| Crystal | Symmetry | Case | Theory | Result | lab value |
|---|---|---|---|---|---|
| Ti3As2S6 | No. 166 | element: As | r2SCAN+rVV10 | electric field gradient Vzz at the As site -5.38 10²¹ V/m²; field-gradient asymmetry (Vxx − Vyy)/Vzz at the As nucleus 0.00; ⁷⁵As quadrupolar coupling constant CQ 40.5 MHz; As-75 NQR line position 20.2 MHz | - |
| CaHfPd2 | P4/mmm | (001) surface | r2SCAN | E_surf 0.9 J/m2 | - |
| inverse perovskite Ti3InN | - | - | r2SCAN+rVV10 | magnetization M 0.0 μ_B/atom | - |
| L12 Pt3Pb | No. 221 | - | PBE | cell volume per atom 18 Å3/atom | volume 16.71 Å³/atom (diffraction) |